First-principles data

crystal & space group & system & experimental value & theory & remark & result \\
\hline
Nb13Mn8Al9 & R3m & - & - & PBE & - & net spin moment 0.0 μ_B/atom \\
CuPt-type InGaAs2 & - & - & Ga0.5In0.5As (alloy, F-43m): band gap 0.75 eV & HSE06 & - & theoretical Eg (direct) 0.208 eV \\
VMo3C2 & Pc & - & - & PET-OMAD-S (machine-learned potential) & - & ΔEf -0.3 eV per atom \\
Ti2V2Si3Ge & Pm & - & - & MACE-MPA-0 (machine-learned potential) & - & volume 14 Å3/atom \\
HfTa2C3 & P-3m1 & -3.6% (0001) biaxial strain & - & AM05 & - & volume 11 Å3/atom \\
Ni5CuBi2 & Amm2 & - & - & rSCAN & doubtful: it includes the strain energy of another functional's geometry & ΔEf 0.2 eV per atom \\
K5SnAs3 & P2_1/c & +1% biaxial strain in (001), no Poisson relaxation & - & PBEsol & - & average distance from each atom to its closest neighbor 3.032 Å; shortest As–neighbor distance in the first coordination shell 2.638 Å; first-shell As bond distance (max.) 2.729 Å \\
Al & Fm-3m & - & bulk modulus 75 GPa (293 K) & LDA & - & B0 85 GPa \\
trigonal Mg3Sb2 & - & - & longitudinal speed of sound 3.794 km/s (polycrystal, resonant ultrasound spectroscopy), transverse speed of sound 1.98 km/s, Debye temperature 241 K (single crystal, calorimetric, T^3 term of low-temperature heat capacity) & PET-OMAD-S (machine-learned potential) & - & elastic modulus C44 17.83 GPa; Hill-averaged Poisson ratio 0.314; polycrystalline longitudinal elastic wave velocity vl 4.165 km s⁻¹; transverse wave speed cT in a polycrystalline solid 2.169 km s⁻¹; elastic Debye temperature θD 244.8 K \\
La4AgAuCu2Se8 & P2 & -1.5% uniaxial deformation along [010] & - & PBEsol & - & first-shell Cu bond distance (max.) 2.412 Å; average strain perpendicular to the loading direction 0.537 % \\
Pt6AgIn & P4/mmm & - & - & MACE-MPA-0 (machine-learned potential) & - & volume 16 Å3/atom \\
cubic Laves phase MgZn2 & - & input symmetry: R32, No. 155 & - & PBE & - & electronic DOS in a window of about ±0.2 eV centered on the Fermi energy 0.247 states/eV per atom; ΔE relative to P63/mmc 2.00 meV per atom \\
CrWN2 & P-3m1 & - & - & revTPSS & doubtful & electronic DOS in a window of about ±0.2 eV centered on the Fermi energy 0.643 states/eV per atom; mean Fermi speed 4.567 10⁵ m/s \\
CdAg & Pm-3m & - & formation enthalpy -10.9 kJ/mol (298 K) & PBE & - & ΔEf -0.1 eV per atom \\
Cr2Cl5 & C2/c & - & - & WC & - & largest local magnetic moment (spin contribution) 3.263 μB \\
CoPt3GeSi3 & Pm & +2% (010) biaxial strain & - & r2SCAN+rVV10 & - & electronic DOS in a window of about ±0.2 eV centered on the Fermi energy 0.274 states/eV per atom; strain energy per atom 9.380 meV per atom; average in-plane stress (tensile positive) 5.141 GPa \\
Sn2CrWTe6 & - & sheet, cell parameters taken from Ge2CrWTe6 & - & PBEsol & - & average distance from each atom to its closest neighbor 2.725 Å; height difference Δz between the highest and lowest atoms 3.571 Å; average distance from the Sn site to its 4 nearest neighbors 2.819 Å \\
Cd4SSe2Te & Pm & -1% (001) biaxial strain & - & r2SCAN & - & harmonic average of the effective mass of holes over crystal directions 0.273 mₑ; strain energy per atom 1.458 meV per atom; average in-plane stress (tensile positive) -0.683 GPa \\
Cd2SSe & P3m1 & -1.5% (11-20) biaxial strain & - & PBE & - & wavenumber of the lowest-lying optical phonon at the Brillouin zone centre (negative if imaginary) 33.80 1/cm \\
CsCl-type AlIr & - & - & - & CHGNet 0.3.0 (machine-learned potential) & - & B0 224 GPa \\
Ti3W3Ir2 & Pmm2 & -1.2% (001) biaxial strain & - & MACE-MPA-0 (machine-learned potential) & - & volume 15 Å3/atom \\
GeSi5 & P3m1 & - & - & HSE06 & - & theoretical Eg (direct) 2.026 eV \\
SnSc2Te4 & R-3m & - & - & rev-vdW-DF2 & - & harmonic average of the effective mass of holes over crystal directions 0.494 mₑ \\
CdZnO2 & Cm & -1.5% (001) biaxial strain & - & r2SCAN & - & first-shell O bond distance (max.) 2.230 Å; strain along the (001) plane normal 1.926 % \\
MgHgO2 & P3m1 & - & - & RPBE & - & ΔEf -1.2 eV per atom \\
CsRbHfF6 & P3m1 & - & - & LAK & doubtful: it includes the strain energy of another functional's geometry & ΔEf -3.8 eV per atom \\
IrPtO4 & P-3m1 & +1.6% biaxial strain in the (0001) plane, other dimensions held & - & r2SCAN+rVV10 & - & electronic DOS in a window of about ±0.2 eV centered on the Fermi energy 0.459 states/eV per atom; strain energy per atom 9.133 meV per atom; average in-plane stress (tensile positive) 8.102 GPa \\
WMoO4 & P-6m2 & - & - & LDA & - & theoretical energy gap 0.4 eV \\
rutile TiO2 & P4_2/mnm & +0.5% (001) biaxial strain & unstrained TiO2 (rutile, P42/mnm): electronic permittivity 7.37 (weighted mean over directions), refractive index 2.903 (at 589 nm, higher of two principal indices) & r2SCAN & - & wavenumber of the lowest-lying optical phonon at the Brillouin zone centre (negative if imaginary) 67.26 1/cm; mean high-frequency relative permittivity 6.975; n_avg (long-wavelength limit, mean over directions) 2.641 \\
AgAuSb & P4/nmm & - & - & PET-OMat-S (machine-learned potential) & - & volume 24 Å3/atom \\
β-Zr2N2S & - & at p = 4.5 GPa & - & PBEsol & - & ΔV/V0 -2.444 % \\
RhPt2Ni & P3m1 & cell parameters taken from CoPt2Ni & - & r2SCAN & - & average distance from each atom to its closest neighbor 2.554 Å; average distance from the Rh site to its 12 nearest neighbors 2.646 Å \\